Simulation summary

Measurements on SrZnO2 (Pnma) find a band gap of 3.95 eV (nanostructure, optical absorption edge). Within PBEsol, the (100) facet of SrZnO$_{2}$ (strontium zincate) (space group Pna2$_{1}$) (9.4 Å thin film) is found to have a theoretical band gap E$_{g}$ of 1.89 eV.

Within HSE06, a (010)-oriented film of HfZr$_{3}$Nb (thickness t ≈ 14 Å (ordered-cell indices), Ta substitution at the outermost Zr sites) is found to have a theoretical band gap E$_{g}$ of 0.00 eV.

Within GW (G0W0@r²SCAN), nordenskiöldine (CaB$_{2}$SnO$_{6}$) is found to have a theoretical band gap E$_{g}$ of 6.73 eV.

Within HSE06, a (0001)-oriented Pt$_{2}$AuAg$_{3}$ surface (space group P$\bar{3}$m1) (14.1 Å thin film) is found to have a theoretical band gap E$_{g}$ of 0.00 eV.

Within HSE06, MnRu$_{2}$RhGa$_{2}$ (space group C2/m) (remark: not the ground state) is found to have a theoretical band gap E$_{g}$ of 0.00 eV.

a (11$\bar{2}$0)-oriented Ga$_{3}$BN$_{3}$P surface (space group P3m1) (4.8 Å thin film) was studied in WC, where its theoretical band gap E$_{g}$ equals 1.13 eV.

A sheet of HfSn2Se6 (space group P-31m) (2 layers) was studied in mTASK, where its theoretical band gap E$_{g}$ equals 1.27 eV.

Measurements on AgInTe2 (I-42d) find a band gap of 1.03 eV. AgInTe$_{2}$ (silver indium ditelluride) (space group P2$_{1}$) was studied in HSE12s, where its theoretical band gap E$_{g}$ equals 0.74 eV.

Within r2SCAN, a (10$\bar{1}$0)-oriented D019 Fe$_{3}$Ga surface (13.2 Å thin film) is found to have a theoretical band gap E$_{g}$ of 0.00 eV.

Within rev-vdW-DF2, NbPt$_{2}$S$_{3}$Te$_{3}$ (space group Cm) is found to have a theoretical band gap E$_{g}$ of 0.00 eV.

Within evGW0@r²SCAN, Cs$_{2}$CaH$_{4}$ (space group I4/mmm) is found to have a theoretical band gap E$_{g}$ of 5.90 eV.

Within HSE06, the (100) surface of SrGaP (space group Pnma) (10.8 Å film) is found to have a theoretical band gap E$_{g}$ of 0.00 eV.